First-principles data

compound  space group  system  functional  atomic volume [Å³ per atom]  measured
ZrNiCuAl  F-43m  -  DFT-PBEsol  14.3  -
Ag5 Mg1 Sr1  No. 119  -  DFT-PBEsol  20.0  -
Cd2 Cs1 K1 Po2 S1  No. 8  -  hybrid DFT (HSE06)  38.0  -
B7NP6  I-4m2  -  DFT-PBEsol  10.7  -
Ti2Au3  P4/nmm  -  BEEF-vdW  17.5  -
Al4 Cu1 Pt2 Rh1  No. 99  -  DFT (r2SCAN)  13.8  -
Ta4Nb4NiPd3  I4mm  -  DFT-PBEsol  16.2  -
ordered Ti2BiSb2.5As0.5  No. 38  +2.4% biaxial strain in the (010) plane  PET-OMat-S (machine-learned potential)  22.9  -
Rb2SeBr4  I4/mmm  -  BLYP  44.3  -
Al1 O1 Sc3  No. 221  -  MACE-MPA-0 (machine-learned potential)  17.0  -
Al1 Cu1 Nb1 Ru1  No. 216  -  TPSS  14.4  -
V4 W1  No. 166  at 12 GPa  hybrid DFT (HSE06)  12.9  -
C1 Ti6 Zn2  No. 123  -  optPBE-vdW  15.4  -
Nb2W3Mo4  P-3m1  -0.5% biaxial strain in the (0001) plane  DFT (r2SCAN)  16.1  -
P2 Se1  No. 11  -  r2SCAN+D3(BJ)  21.0  -
Al1 As7 Ga5 In1  No. 160  -  PET-MAD-S 1.6 (machine-learned potential)  23.6  -
ordered Zn0.25Cd0.5Hg0.25S0.75Se0.25  No. 6  -  Stillinger-Weber (force field)  24.3  -
Ga3BP4  Cm  -  DFT-PBEsol  17.7  -
C5 Nb1 W4  No. 38  -  r2SCAN+SOC  10.6  -
As1 Be1 Ge1 P1  No. 24  -  DFT (r2SCAN)  18.6  -
Ba2 Pt3  No. 164  -  DFT (LDA)  32.0  -
Ag2Cu2Sn  I4mm  -  MACE-MPA-0 (machine-learned potential)  16.9  -
bismuth-I  -  +0.8% biaxial strain in the (11-20) plane  mBEEF  35.1  unstrained Bi (R-3m): volume 35.07 Å³/atom (78 K, diffraction)
Ca3 Sn1  No. 221  -  PET-OMat-S (machine-learned potential)  31.8  -